First-principles data

crystal & space group & system & theory & remark & result & lab value \\
\hline
La$_3$Si$_2$ & P4/mbm & - & r2SCAN+rVV10 & - & modulus of elasticity in shear 32 GPa; Young's modulus of elasticity 82 GPa & - \\
Mg$_3$MnNi$_8$ & R3m & (0001) face & r2SCAN & - & surface energy γ 1.9 J/m2 & - \\
Ca$_2$SnO$_4$ (calcium orthostannate) & Pbam & - & HSE06 & - & calculated E$_{gap}$ 4.5 eV & band gap = 5.05 eV \\
InSbS & Pnma & - & rev-vdW-DF2 & - & density 5.23 g/cc; energy above the lowest-energy combination of other phases 47 meV/atom & - \\
wurtzite-derived orthorhombic zinc tin nitride & Pna2$_1$ & - & HSE06 & - & frequency of the most intense Raman mode above 50 cm⁻¹ calculated with HSE06 574 cm-1; absolute Raman efficiency of the dominant line above 50 cm⁻¹ at the HSE06 level 1394.2 10⁻⁹ per cm and steradian; HSE06-calculated total Raman efficiency S$_{tot}$ for shifts above 50 cm⁻¹ without LO lines 1861.7 10⁻⁹ per cm and steradian; integrated intensity of the strongest Raman mode normalized to the total spectral area, calculated with HSE06 75 %; HSE06 maximum zone-center phonon frequency without the non-analytical term correction 691 cm-1 & - \\
3R-cuprous ferrite & - & - & Boltzmann equation in r2SCAN+U & without scattering by spins & r2SCAN+U Boltzmann-transport phonon thermal conductivity anisotropy factor (highest/lowest direction) at T = 300 K 1.96; minimum over directions of the lattice thermal conductivity κ$_l$ at 300 K from Boltzmann transport using r2SCAN with a Hubbard U correction 17.81 W m⁻¹ K⁻¹; r2SCAN+U BTE lattice thermal conductivity κ$_{lat}$ at 300 K, averaged over x, y and z 23.49 W m⁻¹ K⁻¹; average lattice thermal conductivity at 300 K for a grain size of 50 nm (r2SCAN+U) 9.8 W m⁻¹ K⁻¹ & thermal conductivity = 6 W/(m K) (304 K) \\
Sr2Zn3 & Cmcm & - & r2SCAN & - & line resistivity at 8 nm linewidth and 300 K (square cross-section, r2SCAN with any spin-orbit coupling correction) 37.5 μΩ·cm; τ$_{Drude}$(300 K) 7.61 fs; electrical resistivity due to phonon scattering at 77 K in the Ziman approximation, using r2SCAN with any correction for spin-orbit interaction 7.68 μΩ·cm; r2SCAN plasma frequency 4.19 eV; relative increase in electron-phonon resistivity with temperature at 300 K in r²SCAN (spin-orbit correction included, if any) 0.344 % per K; resistivity along the most resistive direction divided by that along the least resistive (r²SCAN, any spin-orbit correction included) 1.93 & - \\
CrTi$_2$O$_5$ & P-1 & - & r2SCAN+U & - & calculated E$_{gap}$ 0.8 eV & - \\